DFT results

Within DFT (PBE), hollandite-type Ir4KO8 in I4/m (+2% uniaxial deformation along [001]) is found to have a volume of 12.7 Å³ per atom. Measurements on unstrained Ir4KO8 (I4/m) find a volume of 12.23 Å³/atom (110 K, diffraction).
Within MEAM (force field), MnFeNi6 in P4/mmm (+1.6% uniaxial strain along [001]) is found to have a volume of 11.3 Å³ per atom.
Within PET-OMat-S (machine-learned potential), Mn2Fe3Pd7 in Fmmm (remark: not the ground state; without LO-TO splitting) is found to have a highest zone-center phonon of 226 cm⁻¹.
Within WC, alpha-quartz SiO2 in P3221 (-2% uniaxial strain along [0001]) is found to have an energy relative to the unstrained cell of 1.674 meV/atom and a uniaxial stress, positive in tension of -1.859 GPa.
LiAsF6 in R-3 (+3% biaxial strain in the (10-10) plane) was studied in DFT (PBE), where its lattice constant c equals 13.68 Å, its density equals 3.023 g/cm³, its mean distance to the nearest neighbour equals 1.810 Å, its shortest distance from F to its first shell of neighbours equals 1.773 Å, its longest distance from F to its first shell of neighbours equals 1.776 Å and its strain normal to the (10-10) plane equals -1.051 %. As measured, unstrained LiAsF6 (R-3) has a = 5.016, c = 13.028 Å (powder XRD).
Within MACE-MPA-0 (machine-learned potential), Zr2HfSiO8 in Pmm2 is found to have a volume of 11.1 Å³ per atom.
4H-SiC in P6_3mc (input structure: variant 1 in space group P63mc) was studied in r2SCAN meta-GGA, where its mean electronic relative permittivity equals 6.616, its long-wavelength refractive index (mean over directions) equals 2.572 and its birefringence (extraordinary less ordinary index) equals 0.050. Measurements on SiC (P63mc) find an electronic permittivity of 6.78 (4-layer polytype, along c, fit to measured refractive indices) and a refractive index of 2.6 (4H). Measurements on SiC (4-layer polytype, P63mc) find a size of the birefringence of 0.0543 (doped, at 584 nm, interference fringes in a prism).
Pd2LaGe2 in I4/mmm (at 4 GPa) was studied in DFT (PBE), where its lowest optical phonon at the zone centre (negative if imaginary) equals 55.41 cm⁻¹.